{"compound": "C26H8Cl2F14N2O4", "space_group": "P-1", "method": "GW (G₀W₀@PBEsol)", "calculated band gap [eV]": 3.5}
{"compound": "In2AuTi3", "space_group": "P4/mmm", "method": "PBEsol", "density of states within about 0.2 eV of the Fermi level [states/eV per atom]": 0.910}
{"compound": "CaTeO3", "space_group": "P21/c", "method": "PBEsol", "volume [Å³/atom]": 15, "measured": "CaTeO3 (P-1): volume = 16.44 Å³/atom (250 K, diffraction)"}
{"compound": "Ga2AgAu", "space_group": "Cmcm", "method": "PET-OMat-S (machine-learned potential)", "remark": "without LO-TO splitting", "top optical phonon [cm-1]": 166}